Simulation summary

* CuAgTi2 [P4mm, No. 99]: DFT (r2SCAN) DOS within ~0.2 eV of EF 0.549 states/eV per atom, average vF 3.821 10⁵ m/s
* MoLiN2 [R3m, No. 160], -1% (10-10) biaxial strain: DFT-PBEsol DOS within ~0.2 eV of EF 0.623 states/eV per atom, average vF 3.025 10⁵ m/s
* hcp titanium: AM05 DOS within ~0.2 eV of EF 1.010 states/eV per atom
* purple plague (AuAl2): DFT-PBE DOS within ~0.2 eV of EF 0.310 states/eV per atom, average vF 10.95 10⁵ m/s
* In4Au [Ccce, No. 68], +1% (010) biaxial strain: DFT (r2SCAN) DOS within ~0.2 eV of EF 0.373 states/eV per atom, average of the two in-plane principal stresses (tension taken as positive) 0.616 GPa
* CeIr3B2 [P6/mmm]: DFT-PBE (remark: doubtful) DOS within ~0.2 eV of EF 0.830 states/eV per atom
* MoHfP2 [Imm2, No. 44], -0.8% strain applied along the [001] axis: DFT-PBEsol DOS within ~0.2 eV of EF 0.193 states/eV per atom, average vF 3.019 10⁵ m/s, strain energy per atom 0.578 meV/atom, uniaxial normal stress (compression negative) -1.529 GPa
* vanadium disulfide (VS2), 2D form, biaxial strain ε∥ = +2.4%: DFT-PBEsol (remark: doubtful: the cells may be in different spin or electronic states, so their differences needn't come from the stated change) DOS within ~0.2 eV of EF 0.630 states/eV per atom, strain energy per atom 8.537 meV/atom, average in-plane stress σ2D (+ tensile, − compressive) 2.345 N/m
* Ag4NbTaSc2 [Pmm2, No. 25]: DFT (LDA) DOS within ~0.2 eV of EF 1.107 states/eV per atom
* MoNbS4, 2D form: DFT-PBEsol DOS within ~0.2 eV of EF 0.479 states/eV per atom
* beta-cobalt aluminide: DFT-PBE DOS within ~0.2 eV of EF 0.421 states/eV per atom, average vF 3.203 10⁵ m/s
* SnCu6Sb [Pmm2, No. 25], +1.5% strain applied along the [001] axis: PBE+D3 DOS within ~0.2 eV of EF 0.211 states/eV per atom, uniaxial normal stress (compression negative) 1.281 GPa
* HfV2O6 [C2]: DFT-PBE DOS within ~0.2 eV of EF 0.217 states/eV per atom, spin polarization near the Fermi level 99.86 %, maximum spin magnetic moment on a single atom 1.041 μ_B
* ordered RuGe0.25Si0.75 [Pm, No. 6], at the lattice parameters of Pt4GeSi3: r²SCAN+rVV10 DOS within ~0.2 eV of EF 0.873 states/eV per atom
* ordered Sn0.125Ge0.75Si0.125 [Cm, No. 8], +3% (001) biaxial strain: GFN1-xTB (tight binding) DOS within ~0.2 eV of EF 0.085 states/eV per atom, strain energy per atom 13.86 meV/atom, average of the two in-plane principal stresses (tension taken as positive) 2.850 GPa
* MoNBr [Cmmm], at 6 GPa: revPBE DOS within ~0.2 eV of EF 0.743 states/eV per atom
* rock-salt lutetium monosulfide [Fm-3m, No. 225]: PBE+D3(BJ) DOS within ~0.2 eV of EF 0.398 states/eV per atom, average vF 9.735 10⁵ m/s, shear modulus (VRH average) 50.77 GPa, E_Hill 132.7 GPa, elastic tensor component C11 297.6 GPa, elastic tensor component C12 22.94 GPa
* Sn2Zr3Ca3C2 [P-4m2, No. 115], -0.5% (100) biaxial strain: SCAN DOS within ~0.2 eV of EF 0.478 states/eV per atom
* WPbS2Se2 [P2/m, No. 10], -0.8% strain applied along the [001] axis: DFT (LDA) (remark: doubtful) DOS within ~0.2 eV of EF 0.345 states/eV per atom
* PtWS4 [P-6m2, No. 187], at 1.5 gigapascals: optB88-vdW DOS within ~0.2 eV of EF 0.526 states/eV per atom
* Bi2Cu3Ag3 [Pmm2, No. 25], +3% equibiaxial strain in (001), other strain components zero: DFT-PBE DOS within ~0.2 eV of EF 0.419 states/eV per atom, strain energy per atom 15.74 meV/atom, average of the two in-plane principal stresses (tension taken as positive) 4.142 GPa
* CuRuWTi [P4mm, No. 99]: DFT (r2SCAN) DOS within ~0.2 eV of EF 0.401 states/eV per atom, average vF 4.074 10⁵ m/s
* Pd2Ge [P6_3/mmc, No. 194], at 4.5 gigapascals: WC DOS within ~0.2 eV of EF 0.527 states/eV per atom
* ZnMnCd2O4 [Cm, No. 8]: DFT-PBE DOS within ~0.2 eV of EF 0.125 states/eV per atom, spin polarization near the Fermi level 69.52 %, maximum spin magnetic moment on a single atom 4.241 μ_B
* 3R-silver nickelate [R-3m, No. 166], -0.8% strain applied along the [11-20] axis: DFT-PBE DOS within ~0.2 eV of EF 0.519 states/eV per atom, average vF 2.268 10⁵ m/s, spin polarization near the Fermi level 76.00 %, maximum spin magnetic moment on a single atom 0.730 μ_B, strain energy per atom 0.214 meV/atom, uniaxial normal stress (compression negative) -0.724 GPa [observed: unstrained AgNiO2 (2H delafossite, charge-ordered tripled cell, P6322): ordered moment = 1.552 μB (for Ni, 4 K, neutron powder diffraction)]
* CrTi3N4 [C2/m, No. 12]: DFT-PBE DOS within ~0.2 eV of EF 0.375 states/eV per atom, spin polarization near the Fermi level -23.95 %, maximum spin magnetic moment on a single atom 1.597 μ_B
* PdCo2 [I4/mmm, No. 139]: DFT (LDA) DOS within ~0.2 eV of EF 0.839 states/eV per atom, average vF 3.794 10⁵ m/s, spin polarization near the Fermi level -59.83 %, maximum spin magnetic moment on a single atom 1.733 μ_B
* PdPt5Ge2Si [Amm2, No. 38], at 6 gigapascals: DFT (r2SCAN) DOS within ~0.2 eV of EF 0.204 states/eV per atom
* C16 Zr2Ni [I4/mcm], -1.5% uniaxial strain along [100]: DFT (LDA) DOS within ~0.2 eV of EF 1.088 states/eV per atom
* SnAgF6 [P-1, No. 2], -3% (001) biaxial strain: DFT (LDA) DOS within ~0.2 eV of EF 0.609 states/eV per atom, strain energy per atom 4.577 meV/atom, average of the two in-plane principal stresses (tension taken as positive) -1.496 GPa
* Na2InAlCl6 [P4/mmm]: DFT-PBEsol DOS within ~0.2 eV of EF 0.151 states/eV per atom
* MnP-type nickel monosilicide: DFT (r2SCAN) DOS within ~0.2 eV of EF 0.273 states/eV per atom